Crystal; Symmetry; Functional; Remark; Formation energy [eV per atom]; lab value
HfZr2O6; I4/mmm; PBEsol; doubtful: it includes the strain energy of another functional's geometry; -3.50; -
hexagonal Mg2Cu; #180; LDA; doubtful: it includes the strain energy of another functional's geometry; -0.09; Mg2Cu (Fddd): formation enthalpy = -26.4 kJ/mol (powder, solution calorimetry in liquid tin)